{"formula": "Ba₂LuTaO₆", "sg": "Fm3̄m, no. 225", "xc": "hybrid DFT (HSE06)", "computed energy band gap [eV]": 5.0}
{"formula": "Ca₃MoO₆", "sg": "R3̄, no. 148", "xc": "DFT (r2SCAN)", "computed energy band gap [eV]": 3.0}
{"formula": "cubic GeTe", "measured": "GeTe (amorphous): optical gap = 0.5 eV (300 K, photon energy where absorption coefficient is 100 cm-1, optical absorption)", "xc": "hybrid DFT (HSE06)", "computed energy band gap [eV]": 0.5}
{"formula": "Na2MgSn2S6", "sg": "C2/m", "xc": "r2SCAN+rVV10", "computed energy band gap [eV]": 2.0}
{"formula": "SrSnS₃", "sg": "Pnma, no. 62", "xc": "HSE06+D3", "computed energy band gap [eV]": 1.6}
{"formula": "ScNi₄P₃", "sg": "P4/mmm, no. 123", "xc": "DFT (r2SCAN)", "computed energy band gap [eV]": 0.0}
{"formula": "MgInAlS₄", "sg": "I4̄, no. 82", "xc": "evGW0", "computed energy band gap [eV]": 4.6}
{"formula": "SrGe4O9", "sg": "P321", "xc": "TASK", "computed energy band gap [eV]": 5.2}
{"formula": "CuInSiTe₄", "sg": "I4̄, no. 82", "xc": "hybrid DFT (HSE06)", "computed energy band gap [eV]": 1.8}
{"formula": "ordered inverse spinel Mn₂TiO₄", "xc": "hybrid DFT (HSE06)", "computed energy band gap [eV]": 2.6}
{"formula": "D03 Fe₃Ga", "xc": "OFR2", "computed energy band gap [eV]": 0.0}
{"formula": "ScS₂", "sg": "C2/m, no. 12", "xc": "hybrid DFT (HSE06)", "computed energy band gap [eV]": 1.5}
{"formula": "Li₃AuS₂", "sg": "Ibam, no. 72", "xc": "hybrid DFT (HSE06)", "computed energy band gap [eV]": 2.8}
{"formula": "aragonite-type NdBO₃", "xc": "hybrid DFT (HSE06)", "remark": "4f levels left out", "computed energy band gap [eV]": 6.4}
{"formula": "guanajuatite (Bi₂Se₃)", "measured": "Bi2Se3 (tetradymite, R-3m): band gap = 0.27 eV (298 K)", "xc": "hybrid DFT (HSE06)", "computed energy band gap [eV]": 1.5}
{"formula": "KCuZrS3", "sg": "Cmcm", "measured": "optical gap = 1.4 eV (at an unstated temperature, by diffuse reflectance, on a powder)", "xc": "DD-RSH-CAM with spin-orbit coupling", "computed energy band gap [eV]": 1.9}
{"formula": "Cu₂TiSe₃", "sg": "C2/m, no. 12", "xc": "hybrid DFT (HSE06)", "computed energy band gap [eV]": 0.8}
{"formula": "NiAsO₃", "sg": "P1, no. 1", "xc": "DFT (r2SCAN)", "computed energy band gap [eV]": 2.2}
{"formula": "AgCuGa₂Te₂Se₂", "sg": "C2, no. 5", "xc": "DD-r2SCANH with spin-orbit coupling", "computed energy band gap [eV]": 1.1}
{"formula": "Ag₆VF₁₂", "sg": "R3̄, no. 148", "xc": "hybrid DFT (HSE06)", "computed energy band gap [eV]": 0.0}
{"formula": "Ti₅Sn₂", "sg": "C2/m, no. 12", "xc": "DFT (r2SCAN)", "computed energy band gap [eV]": 0.0}
{"formula": "Al₂S₃", "sg": "Cc, no. 9", "case": "no spin", "measured": "Al2S3 (P61): band gap = 4.1 eV", "xc": "HSEsol", "computed energy band gap [eV]": 3.4}
{"formula": "H-LaBO3", "sg": "P21/m", "xc": "hybrid DFT (HSE06)", "computed energy band gap [eV]": 6.2}
{"formula": "Sc₅S₇", "sg": "C2/m, no. 12", "xc": "DFT (r2SCAN)", "computed energy band gap [eV]": 0.0}